rhombohedral Sb2Se3 in R-3m was studied in HSE06, where its theoretical band gap equals 0.33 eV. Measurements on Sb2Se3 (Pnma) find a band gap of 1.2 eV (300 K).

LaPdCd2 in #63 was studied in optB86b-vdW, where its ρ_calc equals 8.53 g/cm^3, its formation energy ΔE_cp relative to the most competing phases equals -49 meV atom⁻¹ and its DOS at the Fermi level equals 0.45 per eV per atom.

Sr3AlP3 in #64 was studied in r2SCAN+rVV10, where its G equals 29 GPa and its modulus of elasticity equals 74 GPa.

Within r2SCAN, intrinsic part, bands filled at 300 K, Sc2InC in P63/mmc is found to have a SHC for spin along the spin-current direction (r2SCAN) of 63 ħ/e S/cm and a σ_SH (r2SCAN) of 29 ħ/e S/cm.

KAg2AsO4 in I-42m was studied in r2SCAN+rVV10, where its ω_max(Γ) without LO-TO splitting equals 770 cm^-1.

Within r2SCAN, GdGa in #63 is found to have a largest atomic magnetic moment of 7.25 Bohr magnetons, a μ_0M_s of 1.83 T, a modulus of the electron spin polarization P(E_F) of 16 % and a min(E_non-FM) − E_FM of 6 meV per magnetic atom. Experiment gives GdGa (Cmcm) an ordered moment of 6.7 μB (for Gd, 3.6 K, neutron powder diffraction).

calcium metavanadate in #12 was studied in HSE06, where its theoretical smallest direct band-gap energy E_g,dir equals 4.53 eV.

GaZrSe in #129 was studied in r2SCAN, where its theoretical band gap equals 0.00 eV.

Within r2SCAN, Na2Ga2GeS6 in #43 is found to have a high-frequency dielectric constant ε_∞ (r2SCAN) of 4.28.

Within r2SCAN, AgZn2InS4 in #82 (temperature: 300) is found to have a lattice thermal conductivity along the c axis at 300 K (BTE, r2SCAN) of 3.54 W/(m·K).

Within HSE06, AgHg2AlS4 in I-42m is found to have a theoretical smallest direct band-gap energy E_g,dir of 1.58 eV, a theoretical band-gap energy (incl. SOC) of 1.56 eV, a ρ_calc of 5.84 g/cm^3 and a formation energy ΔE_cp relative to the most competing phases of 5 meV atom⁻¹.

Within full matrix elements in PBEsol, on HSE06's bands, NaScTe2 in #166 (remark: not converged) is found to have a μ_h from full matrix elements of 120 cm² V⁻¹ s⁻¹.

The (10-10) face of ScAlCO in #186 was studied in r2SCAN (remark: may be polar), where its specific surface energy equals 2.95 J/m².

Tm2Cr2C3 in #12 was studied in r2SCAN, where its E_form equals -0.40 eV per atom.

BaAu2GeSe4 in #23 (temperature: 300) was studied in Boltzmann equation in the hybrid HSE06, where its direction-averaged lattice thermal conductivity κ_lat at 300 K from the HSE06 phonon BTE equals 0.58 W/(m·K), its κ_L along the lowest-κ direction at 300 K (HSE06, BTE) equals 0.24 W/(m·K), its lattice thermal conductivity anisotropy ratio κ_max/κ_min at 300 K (BTE, HSE06) equals 3.76, its mean relative phonon linewidth at 300 K (BTE, HSE06) equals 3.74 % and its coherence fraction κ_C/κ_L at 300 K (HSE06, BTE) equals 12.08 %.

Within r2SCAN+rVV10, from the Fermi surface, HfZrC2 in P4/mmm is found to have a mean plasma frequency of 3.27 eV.

Within the Wannier-Mott model (on r2SCAN's masses and permittivity), Li2SrSiSe4 in I-42m (remark: by the Wannier-Mott model) is found to have a theoretical exciton binding energy E_b accounted for in the optical band gap of 0.14 eV.

Within HSE06, Ba2CuO2Br in R-3m is found to have a HSE06 maximum zone-center phonon frequency without the non-analytical term correction of 634 cm^-1, a HSE06 Raman efficiency of the most intense line above 50 cm⁻¹ of 167.8 10⁻⁹ per cm and steradian, a total Raman scattering efficiency above 50 cm⁻¹ (HSE06, LO modes excluded) of 175.3 10⁻⁹ per cm and steradian, an integrated intensity of the strongest Raman mode normalized to the total spectral area, calculated with HSE06 of 96 % and a position of the strongest Raman peak (HSE06) of 243 cm^-1.

Within r2SCAN, the (112) surface of Ni6SiAs in P4/mmm (no spin) is found to have a work function of 4.93 eV.

LaAu8Bi3 in #160 was studied in r2SCAN, where its theoretical band gap equals 0.00 eV.

Within HSE06, monoclinic GaAlO3 in C2/m (remark: without LO-TO splitting) is found to have a highest-frequency Γ mode without LO–TO splitting of 806 cm^-1.

Within r2SCAN+U, MgTi2O4 in #76 is found to have a ρ_calc of 3.90 g/cm^3 and a formation energy ΔE_cp relative to the most competing phases of -13 meV atom⁻¹. Measurements on MgTi2O4 (spinel, Fd-3m) find a density of 4.05 g/cm³ (pycnometry).

Within anisotropic Eliashberg theory in r2SCAN, SmAuGa in #62 is found to have an anisotropic Migdal–Eliashberg critical temperature T_c calculated with r²SCAN of 1.2 K.

Within vdW-DF3-opt2, ordered Zr0.5Ti0.5Te2 in #10 is found to have an E_form of -0.79 eV per atom.

Within Boltzmann equation in r2SCAN+rVV10, Y5AuTe4 in #87 (remark: without scattering by electrons; metallic, and in good metals electrons carry most of the heat; the lattice part leaves out scattering by electrons, so may be too high) is found to have a κ_L,max/κ_L,min at 300 K (r2SCAN, BTE) of 1.74, a 300 K lattice thermal conductivity (LTC) in the lowest-κ direction from r2SCAN Boltzmann transport calculations of 7.86 W/(m·K) and a r²SCAN+rVV10 κ_l,avg at T = 300 K of 9.8 W/(m·K).

Within r2SCAN, HfZr4N4 in #87 is found to have a G of 123 GPa and a modulus of elasticity of 311 GPa.

CaFeTeO6 in #149 was studied in r2SCAN+U, where its bulk elastic modulus equals 106 GPa.

CaSc2Te4 in #12 was studied in r2SCAN+rVV10, where its ρ_calc equals 4.87 g/cm^3, its formation energy ΔE_cp relative to the most competing phases equals 10 meV atom⁻¹ and its E_coh per atom equals 4.52 eV per atom.

cubic potassium hexafluoromanganate was studied in r2SCAN, where its atomic volume equals 14.9 Å3/atom.

Ca3InO in #221 was studied in r2SCAN, where its G equals 30 GPa and its modulus of elasticity equals 76 GPa.

Within r2SCAN+rVV10, ScSCl in #59 is found to have an atomic volume of 23.0 Å3/atom.

BaSr4 in R-3m was studied in r2SCAN, where its magnetization M equals 0.28 μB/atom.